When ZnIn2SnO6 (space group R3) is calculated with MPB, on r2SCAN with the gap of HSE06, the minimum center-to-center spacing of two waveguides at a wavelength of 633 nm is 1095 nm.
We ran r2SCAN on Ag₃Mg (space group P4/mmm, no. 123) and found that its V/N is 17.5 Å³/atom. Experimentally, Ag3Mg (Pm-3m) has a volume of 17.34 Å³/atom (diffraction).
We ran r2SCAN on Al₂Co₄MnSc (space group R3̄m, no. 166) and found that its K0 is 170 GPa.
We ran B3LYP on O₂Ti (space group Pmmn, no. 59) and found that its calculated band-gap energy is 4.90 eV. Measurements on O2Ti (phase not stated) find a band gap of 3.2 eV (pure).
When Ni₃PtZn₄ (space group Pmmm, no. 47) is calculated with r2SCAN, the density is 10.71 g cm⁻³, the ΔE vs. competing phases is 17 meV/atom and the total DOS at the Fermi energy is 0.26 per eV per atom.
When Sn3Ge (space group Pna21) (temperature: 300, bands: hse06) is calculated with derived from Boltzmann transport at a constant relaxation time (r2SCAN's bands fitted to HSE06's, with spin-orbit coupling), and from Boltzmann transport with scattering in proportion to the density of states (r2SCAN's bands fitted to HSE06's, with spin-orbit coupling), the undoped Seebeck coefficient at 300 K on which both scattering models agree is -71 μV/K.
When BiRh3O6 (space group C2/m) is calculated with r2SCAN, the K0 is 133 GPa.
We ran r2SCAN on LaO₅SrV (space group P2₁/c, no. 14) and found that its V/N is 15.7 Å³/atom.
We ran r2SCAN on CuS₂Zn (space group P3m1, no. 156) and found that its K0 is 82 GPa.
We ran G₀W₀@r2SCAN on AlSiTa (space group Fdd2, no. 43) and found that its hot-electron lifetime at 2 eV (G0W0) is 9.3 fs, its electron inelastic mean free path λ at 2 eV in the G0W0 approximation is 3.1 nm, its electron inelastic mean free path λ at 5 eV in the G0W0 approximation is 1.1 nm, its inelastic lifetime τ of 2 eV holes in the G0W0 approximation is 5.8 fs and its hot-hole inelastic mean free path λh at 2 eV from one-shot GW is 2.0 nm.
When AsO₃V (space group R3̄, no. 148) is calculated with r2SCAN+rVV10, the density is 4.42 g cm⁻³, the ΔE vs. competing phases is 25 meV/atom and the cohesion energy is 5.31 eV atom⁻¹.
We ran r2SCANh on BiF₁₂Na₂NbO₃Ti₂ (space group Cc, no. 9) and found that its formation energy per atom is -3.25 eV atom⁻¹.
We ran r2SCAN on Ag₇Al₂₉Ta₄ (space group P4/mmm, no. 123) and found that its calculated band-gap energy is 0.00 eV.
We ran HSE06 on As₂MgSe₂Te₂ (space group Pnma, no. 62) and found that its calculated direct band gap is 1.12 eV.
We ran Boltzmann equation in r2SCAN on N₄Si₃ (space group P6₃/m, no. 176) (temperature: 300) and found that its BTE-calculated mean phonon thermal conductivity κph at 300 K using the r²SCAN functional is 122.20 W m⁻¹ K⁻¹, its r2SCAN phonon thermal conductivity κph in the direction of poorest heat conduction at 300 K is 51.31 W m⁻¹ K⁻¹, its lattice thermal conductivity anisotropy κ_max/κ_min at 300 K (r2SCAN) is 5.1, its average frequency-normalised phonon broadening at 300 K at the r2SCAN level is 0.2 % and its r2SCAN BTE coherent share of κ_lat at 300 K is 2.71 %. When N4Si3 (phase not stated) is measured, the thermal conductivity is 19 W/(m K) (ceramic, hot pressed).
We ran PBE0 on AsBiO₃ (space group R3c, no. 161) and found that its V/N is 19.5 Å³/atom.
We ran r2SCAN+rVV10 on BiNd₂ (space group I4/mmm, no. 139) (remark: 4f moments left out) and found that its max. atomic moment is 0.25 Bohr magnetons, its net magnetization is 0.10 T, its magnitude of the spin polarization at the Fermi level is 34 % and its energy of the lowest non-ferromagnetic order relative to the ferromagnetic state is 7 meV per magnetic atom.
We ran r2SCAN+rVV10 on LiSnTe₃Y (space group Imm2, no. 44) and found that its V/N is 30.0 Å³/atom.
We ran r2SCAN+rVV10 on a (101)-oriented surface of Bi₂I₄O (space group P1̄, no. 2) (remark: perhaps lowered by a distortion) and found that its surface energy per unit area is 0.17 J m⁻².
We ran r2SCAN+U on Ac₃Co₂NbO₉ (space group P2₁/c, no. 14) and found that its formation energy per atom is -3.02 eV atom⁻¹.
When AlB2-type B₂Cr (space group P6/mmm, no. 191) is calculated with r2SCAN, the net magnetization is 0.00 Bohr magnetons per atom.
When Ba₂GeO₄ (space group Pnma, no. 62) is calculated with r2SCANh, the calculated band-gap energy is 5.89 eV.
We ran r2SCAN+rVV10 on BaBi₅Na₃Ni (space group P4/nmm, no. 129) and found that its V/N is 28.6 Å³/atom.
When Na3In2Hf4N8F (space group P3m1) is calculated with HSE06, the formation energy per atom is -1.25 eV atom⁻¹.